[PBEsol] shandite-type Rh3Pb2Se2, at a pressure of 8 GPa: cell length a = 5.601 Å, unit cell dimension c = 14.04 Å, volumetric mass density = 11.50 g cm⁻³, mean nearest-neighbor separation = 2.518 Å, shortest Rh–X distance (X in the first shell) = 2.396 Å, distance from Rh to its farthest first-shell neighbor = 2.396 Å; vs observed: Rh3Pb2Se2 (R-3m) at ambient pressure: a = 5.724 Å (X-ray diffraction), density = 10.76 g/cm³ (X-ray density)
[PBE+D3(BJ)] ZrPt3Se8 in C2/m, -3% strain applied along the [001] axis: cell length a = 22.46 Å, unit cell dimension b = 3.778 Å, unit cell dimension c = 6.178 Å, volumetric mass density = 8.526 g cm⁻³, mean nearest-neighbor separation = 2.542 Å, shortest Pt–X distance (X in the first shell) = 2.479 Å